Ba4Sc2Cr5HfGe2VO8 (P4/mmm) by r2SCAN meta-GGA (remark: the magnetic order is undecided) -> magnetization M 0.28 μB/atom
MnFe2O4 (P3m1) by r²SCAN+U+rVV10 -> magnetization M 0.00 μB/atom; vs measured: MnFe2O4 (spinel, Fd-3m): saturation moment per atom 0.714 μB
ZrRu2O5 (Pmn2_1) by r2SCAN meta-GGA (remark: the magnetic order is undecided) -> magnetization M 0.05 μB/atom
V4MnFe2 (P4/mmm) by r2SCAN meta-GGA -> magnetization M 0.16 μB/atom
Hf3P4 (P6_3mc) by r²SCAN+rVV10 -> magnetization M 0.00 μB/atom
Mn5Fe2S8 (P2) by r2SCAN meta-GGA -> magnetization M 0.33 μB/atom
Y2FeS5 (P-1) by HSE06+D3 -> magnetization M 0.00 μB/atom
Li2TaO3 (P2_1/m) by r2SCAN meta-GGA -> magnetization M 0.00 μB/atom
BaPtTe2 (Cmcm) by r2SCAN meta-GGA -> magnetization M 0.00 μB/atom
Zn3CoTe5 (P3) by r²SCAN+rVV10 -> magnetization M 0.00 μB/atom
CoGe7 (P-43m) by r2SCAN meta-GGA -> magnetization M 0.00 μB/atom
ReMn2GeC (Cmcm) by r2SCAN meta-GGA -> magnetization M 0.00 μB/atom
SrZr(BO3)2 (P-31c) by r2SCAN meta-GGA -> magnetization M 0.00 μB/atom
Li2NiGeO4 (Imma) by r²SCAN+U -> magnetization M 0.00 μB/atom
MnAl2Sn (P4/nmm) by r2SCAN meta-GGA -> magnetization M 0.00 μB/atom
Sc4Se5 (C2/c) by r²SCAN+rVV10 -> magnetization M 0.00 μB/atom
SrNbO2 (Immm) by r2SCAN meta-GGA -> magnetization M 0.00 μB/atom
FeNi4 (I4/m) by r2SCAN meta-GGA -> magnetization M 1.16 μB/atom; vs measured: Fe0.2Ni0.8 (alloy, Fm-3m): saturation moment per atom 1.06 μB (magnetization below 5 K)
ScAl4Bi4 (P4/mmm) by r²SCAN+rVV10 (remark: the magnetic order is undecided) -> magnetization M 0.06 μB/atom
Cr2MnGe (Pmmn) by r2SCAN meta-GGA -> magnetization M 0.94 μB/atom
NaFeO2 (P213) by HSE06 hybrid DFT -> magnetization M 0.00 μB/atom; vs measured: NaFeO2 (R-3m): saturation moment per atom 1.25 μB (in a saturating field, pulsed-field magnetization to 25 T)
Mg4MnV3(PO4)4(OH)F3 (P1) by r²SCAN+U (remark: the magnetic order is undecided) -> magnetization M 0.06 μB/atom
Ir2Zn3Sn5 (P-3) by r2SCAN meta-GGA -> magnetization M 0.00 μB/atom
NiCu3 (Cmmm) by r2SCAN meta-GGA (remark: the magnetic order is undecided) -> magnetization M 0.08 μB/atom